Simulation summary

Q: What does GLLB-SC give for the (0001) surface of GaAlO3 [R-3] (4.4 Å film)?
A: The calculated energy gap is 5.9 eV.
As measured, GaAlO3 (alloy, R-3c) has a band gap of 6.45 eV (film, XPS energy-loss onset).

Q: What does HSE06@PBE give for a two-dimensional crystal of BN [Fmm2, orthorhombic] (number of layers: 1)?
A: The calculated energy gap is 5.6 eV.
In experiments on BN (hexagonal, P63/mmc), the band gap is 5.9 eV (monolayer, 298 K, approximate value).

Task: estimate the HSE06 result for a (11-20) film of CdHgS2 (about 8 Å thick, with Te for the outermost S).
Answer: calculated energy gap 2.3 eV

Q: What does PBE+D3 give for a two-dimensional crystal of ordered In0.5Ga0.5S [P-3m1, trigonal] (number of layers: 3)?
A: The calculated energy gap is 1.4 eV.

Task: estimate the WC result for the 2H-ZnS (10-10) surface (film thickness 13.3 Å).
Answer: calculated energy gap 2.1 eV
When bulk ZnS (2H, P63mc) is measured, the band gap is 3.91 eV (2 K, gap at Gamma).

Task: estimate the HSE06+D3(BJ) result for a sheet of SnGeSb4Te8 [Cm] (1 layer).
Answer: calculated energy gap 0.4 eV

Q: What does PBEsol give for a (100)-oriented film of ordered Ta0.8Nb0.2C (≈9-Å-thick layer, film plane {211} in the underlying cubic frame, outermost Ta exchanged for Ti)?
A: The calculated energy gap is 0.0 eV.

Q: What does WC give for rock salt MgS?
A: The calculated energy gap is 2.8 eV.